{"compound": "Hf2RhAu6", "space_group": "C2/m", "method": "r2SCAN", "theoretical band gap [eV]": 0.00}
{"compound": "CsCmPo2", "space_group": "R-3m", "method": "HSE06", "theoretical band gap [eV]": 1.72}
{"compound": "Cs2RbSb2Cl9", "space_group": "P-3m1", "method": "HSE06", "theoretical band gap [eV]": 2.90}
{"compound": "SrLa4Se5", "space_group": "C2/m", "method": "HSE06", "theoretical band gap [eV]": 0.00}
{"compound": "LaGeSe3", "space_group": "P21/c", "method": "HSE06", "theoretical band gap [eV]": 2.26}
{"compound": "Li2BrCl", "space_group": "P-4m2", "method": "HSE06", "theoretical band gap [eV]": 6.44}
{"compound": "Na4PuO5", "space_group": "I4/m", "method": "HSE06", "theoretical band gap [eV]": 2.85}
{"compound": "WRh2Pt6", "space_group": "P42/mnm", "method": "r2SCAN", "theoretical band gap [eV]": 0.00}
{"compound": "Sr2BiInTe5", "space_group": "Cmc21", "method": "HSE06", "theoretical band gap [eV]": 1.38}
{"compound": "ZnIn2S4", "space_group": "P2/m", "method": "r2SCAN+rVV10", "theoretical band gap [eV]": 1.99, "observed": "ZnIn2S4 (phase not stated): band gap 2.6 eV (single crystal, photoelectric measurements)"}
{"compound": "Pd2PtSn", "space_group": "F-43m", "method": "r2SCAN", "theoretical band gap [eV]": 0.00}
{"compound": "FeCr2SeS3", "space_group": "Imm2", "method": "HSE06", "theoretical band gap [eV]": 1.36}
{"compound": "Cs4KLiGa2F12", "space_group": "R-3m", "method": "HSE06", "theoretical band gap [eV]": 8.69}
{"compound": "MnGa2Br6Cl2", "space_group": "C2/m", "method": "r2SCAN+U+rVV10", "theoretical band gap [eV]": 3.35}
{"compound": "AgMnTiS4", "space_group": "Imma", "method": "HSE06", "theoretical band gap [eV]": 0.00}
{"compound": "KSn2VBr8", "space_group": "P-1", "method": "HSE06", "theoretical band gap [eV]": 2.22}
{"compound": "BiNiO3", "space_group": "P-1", "method": "HSE06", "theoretical band gap [eV]": 1.52, "observed": "band gap 1.1 eV (triclinic distorted perovskite, powder, soft X-ray emission and absorption)"}
{"compound": "ZrPd4Zn3", "space_group": "R-3m", "method": "r2SCAN", "theoretical band gap [eV]": 0.00}
{"compound": "C18H12MnN2O4", "space_group": "P-1", "method": "HSE06", "theoretical band gap [eV]": 2.62}
{"compound": "ZnAlF5", "space_group": "C2/c", "method": "HSE06", "theoretical band gap [eV]": 8.02}
{"compound": "Ca4SiAs", "space_group": "P4/mmm", "method": "r2SCAN", "theoretical band gap [eV]": 0.00}
{"compound": "Pb2Hg4O(NO3)6", "space_group": "Fd-3m", "method": "HSE06", "theoretical band gap [eV]": 3.50}
{"compound": "C10H8N2O4", "space_group": "P21", "method": "HSE06", "theoretical band gap [eV]": 3.66}
{"compound": "FeSnF6", "space_group": "P-1", "method": "GW (G0W0 from r2SCAN)", "theoretical band gap [eV]": 3.26}